Crystal, Space group, Case, Functional, Result, experiment
InAl2BN4, P-42m, under an applied pressure of 7.5 GPa, PBEsol, "lowest zone-center optical phonon frequency (negative if imaginary) 207.7 cm-1; average κL at 300 K 63.29 W/mK; κL (⊥ c, 300 K) 66.46 W/mK; c-axis component of the lattice thermal conductivity tensor at 300 K 56.97 W/mK; isotropic average of the lattice thermal conductivity tensor at 300 K in the absence of isotopic disorder 63.98 W/mK", -
wolframite-type InVO4, P2/c, +1.5% biaxial strain in the (001) plane, r2SCAN+rVV10, cell volume per atom 11.1 Å³/atom, unstrained InVO4 (Cmcm): volume 13.53 Å³/atom (diffraction)